## CaZn3O4 [R3m, no. 160]
MACE-MPA-0 (machine-learned potential) results
volume per atom: 13.8 Å³ per atom

## ordered WS1.5Se0.5 [P3m1, no. 156]
GFN1-xTB (tight binding) results
volume per atom: 16.6 Å³ per atom

## Sb2OSe2 [P4/nmm]
DFT (LDA) results
volume per atom: 21.3 Å³ per atom

## SnSSe [P2/m, no. 10], under uniaxial strain of +3% in the [001] direction
PBE+D3(BJ) results
volume per atom: 24.4 Å³ per atom

## Ge5Si3 [Cm]
PET-OMAD-S (machine-learned potential) results
volume per atom: 21.6 Å³ per atom

## B2 PdMn, -1.5% equibiaxial strain in (110)
DFT-PBEsol results
volume per atom: 14.0 Å³ per atom
expt.: unstrained PdMn (Pm-3m): volume 15.63 Å³/atom (diffraction)

## NaI [Fm-3m]
DFT-PBEsol results
volume per atom: 32.6 Å³ per atom
expt.: volume 33.90 Å³/atom (diffraction)

## W2MoO9 [Cmmm, no. 65], -2% equibiaxial strain in (001)
DFT-PBEsol results
volume per atom: 14.5 Å³ per atom

## MnFe2Ni2 [P4/mmm, no. 123], under uniaxial strain of -1.5% in the [001] direction
MEAM (force field) results
volume per atom: 11.6 Å³ per atom

## Ni6Al7In2 [R3, no. 146], under uniaxial strain of +2.4% in the [1-100] direction
DFT-PBE results
volume per atom: 15.0 Å³ per atom

## Pt2Si (diplatinum silicide) [P6_3/mmc, no. 194], P = 12 GPa
DFT-PBEsol results
volume per atom: 13.8 Å³ per atom
expt.: Pt2Si (I4/mmm) at ambient pressure: volume 15.49 Å³/atom (diffraction)

## ordered Mg0.75Zn0.25O [P4/mmm, no. 123]
DFT-PBEsol results
volume per atom: 9.5 Å³ per atom

## Sm2TiAlO6 [P4/mmm]
SevenNet-l3i5 (machine-learned potential) results
volume per atom: 11.3 Å³ per atom

## MoAl5 [P6_322, no. 182]
EAM (force field) results
volume per atom: 17.0 Å³ per atom
expt.: volume 15.43 Å³/atom (diffraction)

## La2LuAlO6 [R-3, no. 148]
DFT-PBE results
volume per atom: 12.9 Å³ per atom

## Mg3Zn5S7Se [P3m1], -1% biaxial strain in the (11-20) plane
DFT-PBEsol results
volume per atom: 20.6 Å³ per atom

## B20 cobalt monosilicide, -0.5% equibiaxial strain in (001)
GFN1-xTB (tight binding) results
volume per atom: 11.4 Å³ per atom

## C (carbon) [Fd-3m, no. 227], P = 4 GPa
DFT-r2SCAN results
volume per atom: 5.6 Å³ per atom
expt.: C (Fd-3m) at ambient pressure: volume 5.67 Å³/atom (diffraction)

## In4PAs2Sb [Pmm2, no. 25], -2.4% equibiaxial strain in (001)
PET-OMat-S (machine-learned potential) results
volume per atom: 29.7 Å³ per atom

## hexagonal perovskite rubidium nickel chloride, -1.5% equibiaxial strain in (0001)
DFT-PBE results
volume per atom: 25.5 Å³ per atom
expt.: unstrained RbNiCl3 (P63/mmc): volume 24.74 Å³/atom (diffraction)

## NaLaCo2F8 [I422, no. 97]
PBE+U results
volume per atom: 13.9 Å³ per atom

## VMoN2 [P-6m2]
PET-OMat-S (machine-learned potential) results
volume per atom: 9.5 Å³ per atom

## K2ZrMoO6 [P4/mmm, no. 123], P = 4 GPa
DFT-r2SCAN results
volume per atom: 13.0 Å³ per atom

## PbTe (lead(II) telluride) [Fm-3m, no. 225]
PET-OMAD-S (machine-learned potential) results
volume per atom: 33.4 Å³ per atom
expt.: volume 33.73 Å³/atom (diffraction)

## AgCuIn [P3m1, no. 156]
MACE-MPA-0 (machine-learned potential) results
volume per atom: 17.6 Å³ per atom

## SnS2 (tin(IV) sulfide) [Fd-3m, no. 227], under uniaxial strain of +1.6% in the [111] direction
PET-OMat-S+D3(BJ) (machine-learned potential) results
volume per atom: 23.2 Å³ per atom

## CaSnZr2O6 [Pmm2, no. 25]
MACE-MPA-0 (machine-learned potential) results
remark: doubtful: it relaxed to a cell whose proportions differ from the given one's by over 8%
volume per atom: 15.0 Å³ per atom

## MoSeS (molybdenum sulfide selenide) [P-3m1, no. 164], +1.6% equibiaxial strain in (0001)
r²SCAN+D3(BJ) results
volume per atom: 19.6 Å³ per atom

## Al2NP [R3m, no. 160]
PET-OMat-S (machine-learned potential) results
volume per atom: 15.2 Å³ per atom

## PbSi3 [P-3m1, no. 164]
DFT-PBE results
volume per atom: 24.9 Å³ per atom

## ordered InP0.5As0.5 [Ama2, no. 40]
MACE-MPA-0+D3(BJ) (machine-learned potential) results
volume per atom: 27.2 Å³ per atom

## Ti (titanium) [Im-3m, no. 229]
GFN1-xTB (tight binding) results
volume per atom: 17.7 Å³ per atom
expt.: volume 17.68 Å³/atom (298 K, diffraction)